ordered Cd₀.₂₅Mg₀.₇₅O [Pm, #6] by DFT (PBE) → electron effective mass 0.30 m_e
Ga-I by PET-OMAD-S (machine-learned potential) (remark: without LO-TO splitting) → highest zone-center phonon 237 cm-1 [experiment: highest zone-centre phonon = 246 cm⁻¹ (Raman scattering)]
NiAs-type TiAs [P6₃/mmc, #194] by DFT (PBE) → density of states within about 0.2 eV of the Fermi level 0.836 states/eV per atom, mean Fermi velocity 2.874 10⁵ m/s
Cd₈NaCsP₆ [Pmmm, #47] by DFT (PBE) → formation energy -0.12 eV/atom